Calculated properties

Formula & Symmetry & Case & Theory & Remark & Result & lab value \\
\hline
rock-salt zinc(II) selenide & - & - & rev-vdW-DF2 & - & mean atomic volume 19.0 A^3/atom & ZnSe (F-43m): volume = 22.76 Å³/atom (diffraction) \\
UCuC2 & P4/nmm & - & MACE-MPA-0 (machine-learned potential) & without LO-TO splitting & highest Γ-point phonon frequency 1071 cm^-1 & - \\
BaBiSe$_{2}$F & P4/nmm & [110] axis strained uniaxially by +0.5% & DFT-HSE06 & - & average transverse strain -0.157 % & - \\
RuCo4NiGa2 & R-3m & - & DFT-PBEsol & - & magnetization M 0.86 μB per atom & - \\
Rh$_{2}$Al$_{3}$ & P-3m1 & - & DFT-HSE06 & - & second-order elastic constant C$_{33}$ 288.1 GPa; second-order elastic constant C$_{44}$ 37.45 GPa; Poisson's ratio from the Hill-averaged bulk and shear moduli 0.356; polycrystalline longitudinal sound velocity 6.087 km/s; v$_{t}$ (polycrystal) 2.878 km/s; Debye temperature from elastic constants 389.6 K & - \\
Pd$_{2}$Au$_{8}$InSn & P-1 & biaxially strained by -2.25% in the (001) plane & DFT-r2SCAN & doubtful & strain energy 5.927 meV atom⁻¹ & - \\
Y$_{3}$RhAgPdGa$_{3}$ & P-6 & - & r2SCAN+D3(BJ) & - & mean atomic volume 19.5 A^3/atom & - \\
NpIr$_{2}$Si$_{2}$ & P4/nmm & [001] axis strained uniaxially by +1.5% & DFT-PBEsol & not the ground state & lowest ω$_{opt}$(Γ) (< 0 if imaginary) 58.83 cm^-1 & - \\
ordered RbKZnSi$_{0.5}$Ge$_{0.5}$ & Cm & - & DFT-r2SCAN & - & lattice constant a 7.849 angstrom; cell length b 10.70 angstrom; cell parameter along the c axis 6.224 angstrom; volumetric mass density 3.055 g/cm3; ⟨d$_{NN}$⟩ 2.971 angstrom & - \\
Fe$_{2}$PtAl$_{3}$ & P4/mmm & [100] axis strained uniaxially by -1% & SOGGA & - & mean atomic volume 12.2 A^3/atom & - \\
PtSn4 & Ccce & +0.75% shear strain between [010] and [001] & HSE12s & - & theoretical energy band gap 0.00 eV & unstrained PtSn4 (orthorhombic PtSn4 type, Ccce): band gap = 0 eV (metallic, no gap) \\
AlSe (aluminium monoselenide) & - & sheet, +1% in-plane biaxial strain & DFT-r2SCAN & - & ⟨d$_{NN}$⟩ 2.460 angstrom; z$_{max}$ − z$_{min}$ of the atomic positions 4.821 angstrom; distance from selenium to the closest atom in its first coordination shell 2.460 angstrom; longest Se bond length in the first coordination shell 2.460 angstrom & - \\
MgSn$_{2}$Bi$_{2}$ & R-3m & - & DFT-r2SCAN & - & formation energy per atom 0.01 eV/atom & - \\
chalcopyrite copper aluminium diselenide & - & - & DFT (LDA) & - & theoretical energy band gap 0.84 eV & band gap = 2.67 eV (chalcopyrite) \\
ordered YTe$_{0.5}$S$_{0.5}$ & R-3m & - & DFT-PBEsol & - & average DOS within approximately ±0.2 eV of the Fermi level 0.363 states/eV per atom; average electron speed at the Fermi level 3.863 10⁵ m/s & - \\
Ru3Ni5 & Cmmm & - & MACE-MPA-0 (machine-learned potential) & - & Voigt–Reuss–Hill shear modulus 101.4 GPa; Hill Young's modulus E$_{H}$ 265.3 GPa; Poisson's ratio from the Hill-averaged bulk and shear moduli 0.308; polycrystalline longitudinal sound velocity 5.984 km/s; v$_{t}$ (polycrystal) 3.154 km/s; Debye temperature from elastic constants 456.8 K & - \\
ZrRhAl$_{5}$ & P4/mmm & - & SevenNet-l3i5 (machine-learned potential) & - & bulk modulus 105 GPa & - \\
CrNi$_{6}$Al & P4/mmm & - & PBEsol+DMFT & - & largest screened d-shell local moment in the paramagnetic phase 1.728 μ_B; largest instantaneous d-shell moment m$_{inst}$ 2.597 μ_B; quasi-particle mass in units of the bare band mass 2.449 & - \\
SrPdCu4 & P-6m2 & - & DFT-HSE06 & doubtful: it includes the strain energy of another functional's geometry & formation energy per atom -0.23 eV/atom & - \\
LaIr$_{2}$In$_{2}$ & I4/mmm & - & DFT-HSE06 & - & lowest ω$_{opt}$(Γ) (< 0 if imaginary) 35.47 cm^-1 & - \\
HfS$_{2}$ (hafnium disulphide) & P-6m2 & - & DFT (LDA) & - & E$_{onset}$ (α = 10 μm⁻¹) 1.406 eV; spectral reflectance at 589 nm 23.00 %; real refractive index (193 nm) 2.415; absorption index k at 193 nm 1.860 & HfS2 (P-3m1): refractive index = 2.49 \\
Li2InAlSSe3 & P1 & - & DFT-r2SCAN & - & median optical transition energy 6.413 eV & - \\
Pd9CuSn2 & P4/mmm & - & MVS & - & average DOS within approximately ±0.4 eV of the Fermi level 0.710 states/eV per atom & - \\
Ti2V4MoWGe4 & Cm & - & MACE-MPA-0 (machine-learned potential) & - & lowest ω$_{opt}$(Γ) (< 0 if imaginary) 46.01 cm^-1 & - \\